Computed values

rhombohedral NiZrO3 in R-3, under biaxial strain of +1% in the (10-10) plane by GGA-PBEsol → softest optical mode frequency at q = 0 (negative if unstable) 161.5 cm^-1
rhombohedral BaSbO3 in R-3, under biaxial strain of -0.75% in the (11-20) plane by rev-vdW-DF2 → computed Eg (direct) 1.944 eV [experiment: unstrained BaSbO3 (breathing-distorted cubic perovskite, Fm-3m): smallest direct gap 2.54 eV (powder, 300 K, diffuse reflectance spectroscopy)]
ScCu4Al in F-43m by GGA-PBEsol → N(E) within ~0.2 eV of EF 0.179 states/eV per atom
zinc-blende MgSe in F-43m, +2.4% biaxial strain in the (001) plane by PET-OMAD-S (machine-learned potential) → average volume per atom 26 Å^3/atom
cubic IrRhCdGa in F-43m by r²SCAN (remark: without LO-TO splitting) → highest-frequency Γ mode without LO–TO splitting 210 cm^-1
Ga2Al3P3Sb2 in R3m by HSE → computed electronic band gap 0.5 eV
tetragonal Ba3InO5 in I4/mcm by rev-vdW-DF2 (remark: doubtful: it includes the strain energy of another functional's geometry) → ΔEf -2.3 eV per atom
tetragonal Rb2MgCl4 in I4/mmm by rSCAN → computed Eg (direct) 5.816 eV
TiMoReS6 in Cm by rVV10 → softest optical mode frequency at q = 0 (negative if unstable) 107.3 cm^-1
tetragonal AgTlS2 in P-4m2 by GGA-PBEsol → ΔEf -0.2 eV per atom
ZnTe in F-43m, +1.5% shear strain between [110] and [001] by r²SCAN → average nearest-neighbor distance ⟨dNN⟩ 2.641 Å, minimum first-shell coordination distance d_min of Zn 2.641 Å, longest Zn bond length in the first coordination shell 2.654 Å
CaSc2Ni3 in P4/mmm by TM → ΔEf -0.2 eV per atom
orthorhombic Zn3Cd2In2S8 in F222, under biaxial strain of -3.6% in the (001) plane by r²SCAN → average volume per atom 22 Å^3/atom
CdAs2 in I4122, +0.8% uniaxial strain along [001] by HSE → unit-cell edge length a 8.038 Å, c 4.745 Å, volumetric mass density 5.681 g/cm^3, average nearest-neighbor distance ⟨dNN⟩ 2.534 Å, minimum first-shell coordination distance d_min of Cd 2.731 Å, longest Cd bond length in the first coordination shell 2.731 Å [experiment: unstrained CdAs2 (I4122): a = 7.954, c = 4.678 Å, density 5.8 g/cm³ (directly measured)]
tetragonal Y4FeRuNi2 in I4/mmm, under biaxial strain of -2.25% in the (110) plane by MS-B86bl → N(E) within ~0.2 eV of EF 0.391 states/eV per atom
trigonal AlBP2 in P3m1, under 3 GPa by GGA-PBEsol → softest optical mode frequency at q = 0 (negative if unstable) 112.7 cm^-1, κl,avg (300 K) 62.30 W/mK, lattice thermal conductivity κ⊥ (normal to c) at 300 K 67.27 W/mK, κL,c(300 K) 52.37 W/mK, average κL at 300 K (isotopically pure) 63.25 W/mK
tetragonal Fe2CoGe in P4/mmm, under biaxial strain of +0.5% in the (100) plane by GGA-PBEsol → magnetic moment per atom 1.3 μB per atom [experiment: unstrained Fe2CoGe (F-43m): saturation moment per atom 1.35 μB (polycrystal, 5 K, SQUID magnetometry at 5 T)]
HfZrSbP in R3m by HSE (remark: doubtful: it includes the strain energy of another functional's geometry) → ΔEf -1.2 eV per atom
orthorhombic V2Zn5Pt in C222 by PET-OMat-S (machine-learned potential) (remark: without LO-TO splitting) → highest-frequency Γ mode without LO–TO splitting 242 cm^-1
rhombohedral Ti2PtN in R-3m by rev-vdW-DF2 (remark: doubtful: it includes the strain energy of another functional's geometry) → ΔEf -1.4 eV per atom
ScZnRhO4 in Imma by MACE-MPA-0 (machine-learned potential) → ΔEf -2.1 eV per atom
tetragonal LaCu4In2 in I4/mmm by AM05 (remark: doubtful: it includes the strain energy of another functional's geometry) → ΔEf -0.2 eV per atom
orthorhombic Sr2ZnSbBi in Pmmn by GGA-PBEsol → G_VRH 20.13 GPa, Hill-averaged Young's modulus 50.88 GPa, Poisson's ratio (Hill) 0.264, speed of sound (longitudinal, polycrystalline) 3.239 km/s, S-wave velocity of the polycrystalline material 1.835 km/s, Debye temperature ΘD from the average sound velocity 191.9 K
BaBiO2I in I4mm by r2SCAN+D4 → hole effective mass (harmonic mean over directions) 1.719 m₀